Simulation summary

GGA-PBEsol predicts that the point defect V_Mg^× (site 2 of 2) in ordered MgGe0.5Si0.5N2 (space group I-4, No. 82) (40-atom simulation cell) has a calculated widest gap near the Fermi level of 2.697 eV and a calculated gap between filled and empty levels of 0.000 eV. GGA-PBE predicts that the point defect Zn_Mn (site 1 of 2) in Mn2SrO4 (space group C2/c, No. 15) (1 out of 8) (remark: doubtful: the moment doesn't fit the electron count, so bands are partly filled on this k-mesh) has a calculated widest gap near the Fermi level of 1.037 eV and a calculated gap between filled and empty levels of 0.000 eV. optB86b-vdW gives Sn substituting for In in In2GaP3 (space group Imm2) (1 in 10) a calculated widest gap near the Fermi level of 0.601 eV and a calculated gap between filled and empty levels of 0.000 eV. GGA-PBEsol predicts that the point defect Ge_Ga (site 1 of 2) in ordered Ga0.5Al0.5N (space group Cm, No. 8) (1 out of 8) has a calculated widest gap near the Fermi level of 2.482 eV and a calculated gap between filled and empty levels of 0.000 eV. HSE06@PBE gives CsBC7 (space group Amm2, No. 38) a calculated widest gap near the Fermi level of 0.676 eV and a calculated gap between filled and empty levels of 0.676 eV. In experiments on MoSSe (P3m1), the band gap is 1.96 eV (film, 1 layer, 13 K, scanning tunnelling spectroscopy). HSE06@PBE gives MoSSe (space group P-6m2, No. 187) a calculated widest gap near the Fermi level of 1.158 eV and a calculated gap between filled and empty levels of 1.158 eV. r²SCAN gives the point defect V_Hf^× (site 3 of 5) in GeHf5N8 (space group Pm, No. 6) (28-atom simulation cell) a calculated widest gap near the Fermi level of 1.185 eV and a calculated gap between filled and empty levels of 0.259 eV. In the lab, undoped SiO2 (P42/mnm) shows an optical gap of 8.75 eV (single crystal, 290 K, optical absorption threshold). GGA-PBEsol predicts that N substituting for O in stishovite (SiO2) (space group P42/mnm) (25% N) has a calculated widest gap near the Fermi level of 3.636 eV and a calculated gap between filled and empty levels of 0.000 eV.